Simulation summary

According to GFN1-xTB (tight binding), Pb₃ZnSe₃Te [R3m] (remark: without LO-TO splitting) has a highest-frequency Γ mode without LO–TO splitting of 182 cm⁻¹.
According to B1WC, ZnAlPSe [R3m] has a volume per atom of 21.1 A^3/atom.
At the HSEsol level, CuNO₃ [R-3c] (remark: without LO-TO splitting) shows a highest-frequency Γ mode without LO–TO splitting of 1405 cm⁻¹.
According to PBEsol, Ta₆CN₅ [R32] has a room-temperature resistivity of 22.9 micro-ohm cm.
At the PET-OMAD-S (machine-learned potential) level, Mg₄ZnCdS₆ (magnesium zinc cadmium sulfide) [C2/m] shows a volume per atom of 17.5 A^3/atom.
According to revTPSS, Rb₄CdP₂ (rubidium cadmium phosphide) [R-3m] (remark: doubtful: it includes the strain energy of another functional's geometry) has an enthalpy of formation of -0.32 eV per atom.
At the ωB97X level, magnesite (MgCO₃) (-4.5% uniaxial strain along [1-100], other dimensions held) shows a theoretical bandgap of 12.61 eV.
According to r²SCAN, AlB₄N₅ [I-4] (at 4 GPa) (remark: without LO-TO splitting) has a highest-frequency Γ mode without LO–TO splitting of 1061 cm⁻¹.
According to r2SCAN+D3(BJ), CaAuAgSiGe [C2221] has a N(E) within ~0.4 eV of EF of 0.274 states/eV per atom.
At the r²SCAN level, HgIn₄P₄Se [R3m] shows a volume per atom of 26.4 A^3/atom.
At the r2SCAN+D3(BJ) level, Hf₃SnSe₆Te₂ [P2/m] (remark: without LO-TO splitting) shows a highest-frequency Γ mode without LO–TO splitting of 217 cm⁻¹.
At the LDA level, Sn₃N₄ (tin nitride) [R-3m] (remark: without LO-TO splitting) shows a highest-frequency Γ mode without LO–TO splitting of 643 cm⁻¹.
According to PBEsol, RbAuS (rubidium gold sulfide) [Cmcm] has a volume per atom of 29.3 A^3/atom. Experimentally, it has a volume of 29.63 Å³/atom (diffraction).
At the r²SCAN level, Zr₂SSe₂Te [P3m1] shows a N(E) within ~0.2 eV of EF of 0.191 states/eV per atom.
According to r2SCAN-L, LaScP (lanthanum scandium phosphide) [I4/mmm] (remark: doubtful: the cell isn't fully relaxed) has a N(E) within ~0.2 eV of EF of 1.239 states/eV per atom.
At the MACE-MPA-0 (machine-learned potential) level, Pd (+1.6% uniaxial strain along [111]) shows a volume per atom of 15.6 A^3/atom. As measured, unstrained Pd (Fm-3m) has a volume of 14.75 Å³/atom (diffraction).
According to PBEsol, YRh₂NiB (yttrium rhodium nickel boride) [P4/mmm] (+1% uniaxial strain along [100]) has a theoretical bandgap of 0.00 eV.
According to r²SCAN, half-Heusler CdCuSb has a room-temperature resistivity of 15.4 micro-ohm cm.
According to vdW-DF-C09, ScBiSb₂Se₂Te₄ [Pm] (+1% biaxial strain in the (010) plane) has an elastic strain energy of 1.446 meV per atom and an average of the two in-plane principal stresses (tension taken as positive) of 0.767 GPa.
According to PBEsol, LaRh₂B₂N [I4/mmm] has a bulk modulus of 217 GPa.
At the LDA level, Na₂PdC₂ (sodium palladium carbide) [P-3m1] (-2.4% uniaxial strain along [0001]) shows an elastic strain energy of 13.28 meV per atom and a uniaxial tensile stress (negative in compression) of -10.78 GPa.
According to SCAN, MgAgScTe3 [Cm] (remark: doubtful) has a mh* (harmonic average over directions) of 0.947 m_0.
At the GFN1-xTB (tight binding) level, AlP (aluminum phosphide) [P4₂/mnm] (+3% biaxial strain in the (100) plane) shows an elastic strain energy of 13.05 meV per atom and an average of the two in-plane principal stresses (tension taken as positive) of 3.173 GPa.
According to SevenNet-l3i5 (machine-learned potential), LiBiF₄ (lithium bismuth fluoride) [I4₁/amd] has an enthalpy of formation of -2.61 eV per atom.
At the PBEsol level, MgCdSi2P4 [I-4] (+2.4% biaxial strain in the (001) plane) (remark: without LO-TO splitting) shows a highest-frequency Γ mode without LO–TO splitting of 473 cm⁻¹.
According to PBEsol, BeCdGeSO₃ [P1] has an enthalpy of formation of -1.55 eV per atom.
According to WC, InGaPSb [Pmm2] (+3% biaxial strain in the (100) plane, other dimensions held) has a theoretical bandgap of 0.00 eV.
At the r²SCAN level, the Fe-Ni compound Fe₅Ni [P4/mmm] (+3% uniaxial strain along [001]) (remark: not the ground state) shows a magnetization M of 2.41 μB per atom.
At the HSE06 level, Ba₂LaO₃F [P4/nmm] shows a theoretical lowest direct band-gap energy E_dir of 3.923 eV and a mh* (harmonic average over directions) of 1.108 m_0.
At the HSE06 level, the Ti-Cu-Al compound TiCuAl₅ [P4/mmm] shows a volume per atom of 15.8 A^3/atom.
According to LDA, AlCo₆P₄ (aluminum cobalt phosphide) [P-6m2] has an enthalpy of formation of -0.73 eV per atom.
At the BEEF-vdW level, SrCaAg₂Cu₂Si₄ [C222] shows a volume per atom of 18.8 A^3/atom.